Calculated properties

FrLuTe2 (space group P63/mmc) was studied in DFT-HSE06, where its calculated minimum direct band gap equals 2.278 eV. AlBN2 (space group R3m) (uniaxial strain ε = +1.5% along [0001]) was studied in DFT (LDA), where its calculated minimum direct band gap equals 3.724 eV. Within DFT-HSE06, Zn3HgW2O8 (space group P1) (+2.4% uniaxial strain along [001]) is found to have a calculated minimum direct band gap of 2.126 eV. Within DFT-r2SCAN, In2AlN3 (space group Cmc21) is found to have a calculated minimum direct band gap of 1.357 eV. ordered K0.5Na1.5Te (space group P-4m2) was studied in DFT (LDA), where its calculated minimum direct band gap equals 1.830 eV. ordered RbNa0.5Li0.5S (space group P-4m2) was studied in DFT-HSE06, where its calculated minimum direct band gap equals 3.851 eV. ordered Ga1.5Al0.5NP (space group Cm) (uniaxial strain ε = +1.5% along [010]) was studied in DFT-HSE06, where its calculated minimum direct band gap equals 0.942 eV, its E_strained − E_unstrained equals 2.135 meV/atom and its longitudinal stress in uniaxial tension (+) or compression (−) equals 2.950 GPa. TlKCl2 (space group R-3m) was studied in HSE12s, where its calculated minimum direct band gap equals 4.704 eV. ordered Cd0.25Hg0.75Te (space group I-42m) ([001]–[110] shear strain: +6.75%) was studied in r2SCAN0 (remark: doubtful), where its calculated minimum direct band gap equals 0.858 eV. zirconium disulfide (space group R-3m) was studied in r2SCAN+D3(BJ), where its calculated minimum direct band gap equals 1.881 eV. When CdSe0.2Te0.8 (alloy, F-43m) is measured, the band gap is 1.43 eV (photoluminescence). Within DFT-r2SCAN, ordered CdSe0.2Te0.8 (space group I-4) is found to have a calculated minimum direct band gap of 1.103 eV. Within LDA+U, La2CCl2 (space group P-3m1) (lattice fixed to that of Gd2CCl2) (remark: doubtful: the gap is so narrow that the bands may be crossed or inverted) is found to have a calculated minimum direct band gap of 0.127 eV. When Ga0.8Al0.2As (alloy, F-43m) is measured, the band gap is 1.7 eV (film, host layers of quantum well solar cell). ordered Ga0.8Al0.2As (space group R3m) was studied in optB88-vdW, where its calculated minimum direct band gap equals 0.543 eV. In experiments on Si (phase not stated) at ambient pressure, the smallest direct gap is 3.4 eV (4 K). Within DFT-HSE06, Si (space group P21/m) (at 4 GPa) is found to have a calculated minimum direct band gap of 0.772 eV. Within GW (G₀W₀@r2SCAN), Au2GeS3 (space group Cc) is found to have a calculated minimum direct band gap of 0.904 eV. KAgTiF6 (space group P312) was studied in DFT-HSE06, where its calculated minimum direct band gap equals 4.910 eV. KNaS (space group P63/mmc) was studied in MS2, where its calculated minimum direct band gap equals 2.835 eV. Experiment gives unstrained SnO2 (rutile, P42/mnm) a band gap of 3.6 eV (single crystal). rutile SnO2 (space group P42/mnm) (+3.6% biaxial strain in the (110) plane) was studied in DFT-PBEsol, where its calculated minimum direct band gap equals 0.232 eV. Within DFT-HSE06, Y2S2Se (space group Immm) (on the lattice of Sc2S2Se) is found to have a calculated minimum direct band gap of 2.688 eV. cesium azide (space group R-3m) was studied in DFT-HSE06, where its calculated minimum direct band gap equals 5.224 eV. ordered K2S0.5Te0.5 (space group R-3m) was studied in DFT-PBEsol, where its calculated minimum direct band gap equals 1.998 eV. Within MGGAC, In4NP2As (space group P-4m2) is found to have a calculated minimum direct band gap of 0.473 eV. ordered GaP0.2As0.6Sb0.2 (space group Imm2) (lattice fixed to that of Al5PAs3Sb) was studied in DFT-HSE06, where its calculated minimum direct band gap equals 1.105 eV. Within DFT-HSE06, Cu2SnS2Se (space group Imm2) is found to have a calculated minimum direct band gap of 0.579 eV.